Calculated properties

Compound & Symmetry & System & measured & Functional & Calculated electronic band gap [eV] \\
\hline
rhombohedral SnInAu & R-3m & - & - & r2SCAN & 0.00 \\
orthorhombic Sn4Sr & Cmcm & - & band gap 0 eV (a metal, no gap) & r2SCAN & 0.00 \\
trigonal ordered Ga0.5Al0.5P0.5As0.5 & P3m1 & (11-20) facet, film thickness 7.9 Å & - & HSE06@PBE & 2.33 \\
triclinic ordered Ga2Se0.5S2.5 & P1 & - & - & HSE06@PBE & 2.34 \\
cubic Rh3Hf & Pm-3m & (111) facet, film thickness 11.2 Å & bulk Rh3Hf (Cu3Au type, Pm-3m): band gap 0 eV (a metal, no gap) & rev-vdW-DF2 & 0.00 \\
zinc-blende aluminum antimonide & - & (110) facet, film thickness 4.4 Å & bulk AlSb (F-43m): band gap 1.6 eV (300 K) & HSE06 & 2.08 \\
tetragonal BaHCl (barium hydride chloride) & P4/nmm & (100) facet, film thickness 4.3 Å & - & PBE & 3.88 \\
zinc-blende GaP & F-43m & - & band gap 2.24 eV (sphalerite, 298 K) & PBE+D4 & 1.63 \\
rhombohedral InGaSbBi & R3m & (11-20) facet, film thickness 4.5 Å & - & PBEsol & 0.88 \\
zinc-blende InP & F-43m & - & band gap 1.34 eV (298 K) & HSE06@PBE & 1.38 \\
KNO3 phase IV & Pnma & (010) surface, 7.9 Å film & - & HSE06 & 4.48 \\
monoclinic MnKS2 & C2/c & - & - & HSE06 & 0.70 \\